We ran DFT (PBEsol) on La6AsP4Bi (space group C2/m) and found that its mean atomic volume is 28.3 Å³/atom.
When bismuth oxide (BiO2) (space group P4_2/mnm) (relaxed from Imma) is calculated with MS-B86bl, the mean atomic volume is 15.8 Å³/atom. Measurements on BiO2 (P21/m) find a volume of 23.80 Å³/atom (298 K, diffraction).
When rubidium nitride (RbN3) (space group R-3m) is calculated with DFT-LDA, the mean atomic volume is 21.0 Å³/atom.
When BaZnIn6 (space group P4/mmm) is calculated with HSE06 hybrid DFT, the mean atomic volume is 27.9 Å³/atom.